With PBEsol, we obtain for copper niobium selenide [I-42m] a volume per atom of 21.2 Å³ per atom.
Calculations on Pt5NiAg4 [P4/mmm] with PBEsol yield a volume per atom of 15.1 Å³ per atom.
Calculations on GdOH [R-3m] with MACE-MPA-0 (machine-learned potential) yield a volume per atom of 13.3 Å³ per atom.
Calculations on Ga4AlInN6 [Cmmm] (under uniaxial strain of -0.8% in the [001] direction) with r²SCAN yield a volume per atom of 9.8 Å³ per atom.
Calculations on ordered Mg0.5Cd0.5S [P-4m2] with HSE06 yield a volume per atom of 24.0 Å³ per atom.
Calculations on TiMnAs [P-62m] (spin-parallel state) with r²SCAN (remark: doubtful) yield a volume per atom of 15.0 Å³ per atom.
With MACE-MPA-0 (machine-learned potential), we obtain for ordered Cd0.25Zn0.75S [P-4m2] a volume per atom of 21.6 Å³ per atom.
Calculations on BaEu4Y4 [I4/mmm] with PBEsol yield a volume per atom of 34.7 Å³ per atom.
With MACE-MPA-0 (machine-learned potential), we obtain for Li2MnCl4 [I-42m] (+2.4% (001) biaxial strain) a volume per atom of 26.3 Å³ per atom.
Calculations on Nb4W2Mo3 [P-3m1] with SOGGA yield a volume per atom of 16.2 Å³ per atom.
With r2SCAN+rVV10, we obtain for Pd2Se3 [R-3m] a volume per atom of 19.6 Å³ per atom.
Calculations on Mn3Sn [Fm-3m] (under uniaxial strain of -4.5% in the [001] direction) with PET-OMat-S (machine-learned potential) (remark: not the ground state) yield a volume per atom of 13.7 Å³ per atom. Experiment gives unstrained Mn3Sn (P63/mmc) a volume of 15.77 Å³/atom (diffraction).
Calculations on CO2 [C2/m] with PBEsol yield a volume per atom of 10.2 Å³ per atom. Experiment gives CO2 (Pa-3) a volume of 14.82 Å³/atom (150 K, diffraction).
With r²SCAN, we obtain for VMoO2 [R-3m] a volume per atom of 10.6 Å³ per atom.
With r²SCAN, we obtain for HfMnGaC [P-6m2] (ISPIN = 1) a volume per atom of 13.4 Å³ per atom.
Calculations on In2B2N3P [Imm2] with PBEsol yield a volume per atom of 12.6 Å³ per atom.